First-principles data

## Cd4Zn2Se3S3 (Pc), 2 + 2 superlattice
Stillinger-Weber (force field) results
G_VRH: 34.98 GPa
isotropic Young's modulus in the Voigt–Reuss–Hill (VRH) scheme: 88.89 GPa

## FeCoPt (I4mm, #107)
MACE-MPA-0 (machine-learned potential) results
G_VRH: 82.93 GPa
isotropic Young's modulus in the Voigt–Reuss–Hill (VRH) scheme: 218.1 GPa
elastic modulus C11: 346.2 GPa
elastic modulus C12: 77.46 GPa
elastic modulus C13: 168.2 GPa
elastic modulus C33: 249.2 GPa

## zinc-blende GaP (F-43m, #216)
r2SCAN meta-GGA results
G_VRH: 56.07 GPa
isotropic Young's modulus in the Voigt–Reuss–Hill (VRH) scheme: 139.4 GPa
elastic modulus C11: 143.2 GPa
elastic modulus C12: 64.18 GPa
elastic modulus C44: 70.89 GPa
Hill-averaged Poisson ratio: 0.243
lab value: shear modulus 55.3 GPa (isotropic average of measured elastic constants), Young's modulus 140 GPa, C11 141 GPa, C12 62.53 GPa (zincblende, single crystal, 300 K, n-type, 1-8e16 cm-3), C44 70.5 GPa (single crystal, 298 K), Poisson's ratio 0.31 (single crystal)

## Cd3ZnTe2Se2 (Pm)
PET-OMAD-S+D3(BJ) (machine-learned potential) results
G_VRH: 14.99 GPa
isotropic Young's modulus in the Voigt–Reuss–Hill (VRH) scheme: 41.03 GPa
ω_max(Γ) of the simulation cell: 217.5 cm-1

## Ru4Ir2CoNi (P4/mmm, #123), 1 + 1 superlattice
MACE-MPA-0 (machine-learned potential) results
G_VRH: 179.7 GPa
isotropic Young's modulus in the Voigt–Reuss–Hill (VRH) scheme: 452.8 GPa

## LiTaNCl (P-6m2, #187)
PET-MAD-S 1.6 (machine-learned potential) results
G_VRH: 37.59 GPa
isotropic Young's modulus in the Voigt–Reuss–Hill (VRH) scheme: 96.87 GPa
elastic modulus C11: 281.8 GPa
elastic modulus C12: 119.6 GPa
elastic modulus C13: 6.31 GPa
elastic modulus C33: 68.11 GPa

## ZrHfCN (P4/mmm, #123)
MACE-MPA-0 (machine-learned potential) results
G_VRH: 187.4 GPa
isotropic Young's modulus in the Voigt–Reuss–Hill (VRH) scheme: 460.1 GPa
elastic modulus C11: 537.7 GPa
elastic modulus C12: 192.8 GPa
elastic modulus C13: 126.3 GPa
elastic modulus C33: 564.9 GPa

## TiSnSe4 (P3m1, #156)
SevenNet-l3i5+D3(BJ) (machine-learned potential) results
G_VRH: 14.35 GPa
isotropic Young's modulus in the Voigt–Reuss–Hill (VRH) scheme: 37.38 GPa
elastic modulus C11: 92.80 GPa
elastic modulus C12: 37.41 GPa
elastic modulus C13: 15.70 GPa
elastic modulus C33: 26.00 GPa